First-principles data

compound	space group	method	average volume per atom [Å3/atom]	experiment
B2 nitinol	Pm-3m	GGA-PBE	13.6	TiNi (P21/m): volume 13.70 Å³/atom (diffraction)